First-principles data

GGA-PBE gives a cadmium-on-aluminum substitution in GaAlIn₂O₆ (R3, No. 146) (substitution level 1/4) a cell parameter a of 5.317 Å, a unit-cell edge length c of 14.10 Å, a ⟨d$_{NN}$⟩ (dopant site, 6-fold coordination) of 2.262 Å and an atomic volume change ΔΩ/Ω$_0$ of 4.650 %.
GGA-PBE gives a substitutional gallium impurity at the indium site (Ga$_\text{In}$) in AlInAsSb (R3m) (1 of 7 replaced) a cell parameter a of 4.373 Å, a unit-cell edge length c of 21.32 Å, a ⟨d$_{NN}$⟩ (dopant site, 4-fold coordination) of 2.586 Å and an atomic volume change ΔΩ/Ω$_0$ of -1.471 %.
r²SCAN gives AlInPAs (Pm) a cell parameter a of 7.086 Å, a b-axis lattice constant of 4.085 Å and a unit-cell edge length c of 10.02 Å.
r²SCAN gives B substituting for Si (site 1 of 3) in SnSi3Ge4 (Cm) (1 in 12) a cell parameter a of 14.90 Å, a b-axis lattice constant of 3.938 Å, a unit-cell edge length c of 6.907 Å, a ⟨d$_{NN}$⟩ (dopant site, 4-fold coordination) of 2.190 Å and an atomic volume change ΔΩ/Ω$_0$ of -2.675 %.
GGA-PBEsol gives TaMo3N4 (C2/m) a cell parameter a of 12.37 Å, a b-axis lattice constant of 2.863 Å, a unit-cell edge length c of 4.916 Å and a β (conventional cell) of 113.4 °.
GGA-PBEsol gives GaInAs$_2$ (Cm) a cell parameter a of 13.78 Å, a b-axis lattice constant of 4.156 Å, a unit-cell edge length c of 7.219 Å, a crystallographic density D$_x$ of 5.455 g/cc, an average distance from each atom to its closest neighbor of 2.505 Å and a β (conventional cell) of 99.92 °.
GGA-PBE predicts that TiZr$_2$WN$_4$ (P4/mmm) has a cell parameter a of 4.453 Å, a unit-cell edge length c of 4.456 Å, a crystallographic density D$_x$ of 8.837 g/cc, an average distance from each atom to its closest neighbor of 2.226 Å and an average nearest-neighbor distance around W (CN = 6) of 2.227 Å.
GGA-PBE gives a substitutional gallium impurity at the silicon site (Ga$_\text{Si}$) in ZnSiO$_3$ (R32) (1 of 8 replaced) a cell parameter a of 4.990 Å, a unit-cell edge length c of 13.01 Å, a ⟨d$_{NN}$⟩ (dopant site, 6-fold coordination) of 2.014 Å and an atomic volume change ΔΩ/Ω$_0$ of 1.690 %.
GGA-PBEsol predicts that alpha-quartz GeO$_2$ (P3$_2$21) has a cell parameter a of 4.977 Å and a unit-cell edge length c of 5.685 Å. When it is measured, a = 4.984, c = 5.648 Å (α-quartz type).
GGA-PBEsol gives ZnMgO$_2$ (P4/mmm) a cell parameter a of 3.002 Å and a unit-cell edge length c of 4.236 Å.
GGA-PBEsol predicts that GaAl5Sb6 (Cm) has a cell parameter a of 16.13 Å, a b-axis lattice constant of 4.340 Å and a unit-cell edge length c of 10.36 Å.
GGA-PBE gives antiperovskite Ca3SnO (Pm-3m) a cell parameter a of 4.848 Å, a crystallographic density D$_x$ of 3.714 g/cc, an average distance from each atom to its closest neighbor of 2.625 Å and an average nearest-neighbor distance around Sn (CN = 12) of 3.428 Å. Experiment gives it a = 4.827 Å (single crystal, 295 K, single-crystal X-ray diffraction).
GGA-PBEsol gives ZnPtLa$_2$Ge$_2$ (P$\bar{6}$m2) a cell parameter a of 4.307 Å and a unit-cell edge length c of 8.426 Å.
r²SCAN predicts that a substitutional zinc impurity at the platinum site (Zn$_\text{Pt}$) (site 1 of 3) in AlPt$_3$ (P4/mbm) (x_Zn = 8.33%) has a cell parameter a of 5.448 Å, a unit-cell edge length c of 7.912 Å and an atomic volume change ΔΩ/Ω$_0$ of -0.616 %.
GGA-PBE gives a film, in (10$\bar{1}$0) orientation, of ZnO (approximately 11 Å thick) a cell parameter a of 3.281 Å, a b-axis lattice constant of 5.294 Å, an average distance from each atom to its closest neighbor of 1.946 Å and a thickness d from the bottommost to the topmost atom of 9.520 Å.
GGA-PBEsol predicts that a substitutional gallium impurity at the silicon site (Ga$_\text{Si}$) (next to 4 Ge) in Sn$_2$Si$_4$C$_3$Ge$_3$ (Pmm2) (1 of 8 replaced) has a cell parameter a of 3.572 Å, a b-axis lattice constant of 11.19 Å, a unit-cell edge length c of 5.135 Å, a ⟨d$_{NN}$⟩ (dopant site, 4-fold coordination) of 2.357 Å and an atomic volume change ΔΩ/Ω$_0$ of 0.181 %.
GGA-PBEsol gives SnGe$_4$SeTe$_4$ (R3m) a cell parameter a of 4.170 Å, a unit-cell edge length c of 52.37 Å, a crystallographic density D$_x$ of 6.308 g/cc, an average distance from each atom to its closest neighbor of 2.837 Å and a min. internuclear distance of 2.833 Å.
GGA-PBEsol gives LiAg$_2$Cl$_2$Br (P3m1) a cell parameter a of 3.846 Å, a unit-cell edge length c of 9.402 Å, a crystallographic density D$_x$ of 5.148 g/cc, an average distance from each atom to its closest neighbor of 2.679 Å and a min. internuclear distance of 2.590 Å.
rev-vdW-DF2 gives GeSb$_2$SeTe$_3$ (Cm) a cell parameter a of 27.24 Å, a b-axis lattice constant of 4.221 Å, a unit-cell edge length c of 7.303 Å, a crystallographic density D$_x$ of 6.176 g/cc, an average distance from each atom to its closest neighbor of 2.923 Å and a β (conventional cell) of 95.03 °.
r2SCAN+D3(BJ) predicts that a substitutional phosphorus impurity at the sulfur site (P$_\text{S}$) (site 3 of 3) in Mo$_2$S$_3$Se (P2$_1$/m) (x_P = 16.7%) has a cell parameter a of 5.573 Å, a b-axis lattice constant of 3.228 Å, a unit-cell edge length c of 12.25 Å, a ⟨d$_{NN}$⟩ (dopant site, 3-fold coordination) of 2.392 Å and an atomic volume change ΔΩ/Ω$_0$ of -1.065 %.
GGA-PBEsol gives a substitutional gold impurity at the platinum site (Au$_\text{Pt}$) (next to 2 Ag, 4 Al, 4 Cu and 2 Pt) in Al$_3$Cu$_3$AgPt$_5$ (P2/m) (x_Au = 20%) a cell parameter a of 5.571 Å, a b-axis lattice constant of 3.627 Å, a unit-cell edge length c of 8.769 Å, a ⟨d$_{NN}$⟩ (dopant site, 12-fold coordination) of 2.747 Å and an atomic volume change ΔΩ/Ω$_0$ of 1.669 %.
GGA-PBE gives Hf$_4$CN$_3$ (Cmmm) a cell parameter a of 6.457 Å, a b-axis lattice constant of 9.127 Å, a unit-cell edge length c of 3.228 Å, a crystallographic density D$_x$ of 13.41 g/cc, an average distance from each atom to its closest neighbor of 2.272 Å and an average nearest-neighbor distance around Hf (CN = 6) of 2.282 Å.
r²SCAN predicts that a substitutional nitrogen impurity at the carbon site (N$_\text{C}$) (site 5 of 8) in MoSi$_7$C$_8$ (R3m) (x_N = 4.17%) has a cell parameter a of 3.079 Å, a unit-cell edge length c of 61.98 Å, a ⟨d$_{NN}$⟩ (dopant site, 4-fold coordination) of 1.912 Å and an atomic volume change ΔΩ/Ω$_0$ of -0.468 %.
GGA-PBE predicts that NbYC$_2$ (R$\bar{3}$m) has a cell parameter a of 3.307 Å and a unit-cell edge length c of 16.77 Å.
GGA-PBE predicts that a substitutional indium impurity at the silicon site (In$_\text{Si}$) in Pt$_2$Si (I4/mmm) (1 of 8 replaced) has a cell parameter a of 4.014 Å, a unit-cell edge length c of 6.058 Å, a ⟨d$_{NN}$⟩ (dopant site, 8-fold coordination) of 2.670 Å and an atomic volume change ΔΩ/Ω$_0$ of 3.088 %.
GGA-PBE gives NbMo2CN2 (P3m1) a cell parameter a of 2.923 Å, a unit-cell edge length c of 8.550 Å, a crystallographic density D$_x$ of 8.527 g/cc, an average distance from each atom to its closest neighbor of 2.185 Å and a min. internuclear distance of 2.164 Å.
r2SCAN+D3(BJ) gives S substituting for N in AgNO2 (Imm2) (1 in 8) a cell parameter a of 3.197 Å, a b-axis lattice constant of 6.355 Å, a unit-cell edge length c of 5.197 Å, a ⟨d$_{NN}$⟩ (dopant site, 2-fold coordination) of 1.512 Å and an atomic volume change ΔΩ/Ω$_0$ of 1.272 %.
GGA-PBE predicts that a film, in (311) orientation, of Au (approximately 12 Å thick) has a cell parameter a of 2.938 Å, a b-axis lattice constant of 9.746 Å, an average distance from each atom to its closest neighbor of 2.864 Å and a thickness d from the bottommost to the topmost atom of 10.97 Å.
GGA-PBEsol predicts that a substitutional gallium impurity at the cobalt site (Ga$_\text{Co}$) in Pt$_6$CoHf (P4/mmm) (1 of 4 replaced) has a cell parameter a of 3.928 Å, a unit-cell edge length c of 7.814 Å, a ⟨d$_{NN}$⟩ (dopant site, 12-fold coordination) of 2.763 Å and an atomic volume change ΔΩ/Ω$_0$ of 0.506 %.
GGA-PBEsol predicts that a substitutional yttrium impurity at the lutetium site (Y$_\text{Lu}$) in xenotime-type LuPO$_4$ (1 of 6 replaced) has a cell parameter a of 6.809 Å, a unit-cell edge length c of 5.960 Å, a ⟨d$_{NN}$⟩ (dopant site, 8-fold coordination) of 2.315 Å and an atomic volume change ΔΩ/Ω$_0$ of 0.571 %.
GGA-PBEsol gives a substitutional zirconium impurity at the hafnium site (Zr$_\text{Hf}$) in TiHfGe$_2$ (Amm2) (x_Zr = 12.5%) a cell parameter a of 7.480 Å, a b-axis lattice constant of 3.805 Å, a unit-cell edge length c of 4.775 Å, a ⟨d$_{NN}$⟩ (dopant site, 12-fold coordination) of 2.964 Å and an atomic volume change ΔΩ/Ω$_0$ of 0.095 %.
GGA-PBE gives a substitutional zinc impurity at the gallium site (Zn$_\text{Ga}$) in spinel Ga$_2$CdO$_4$ (1 of 8 replaced) a cell parameter a of 8.770 Å, a ⟨d$_{NN}$⟩ (dopant site, 6-fold coordination) of 2.116 Å and an atomic volume change ΔΩ/Ω$_0$ of 0.591 %.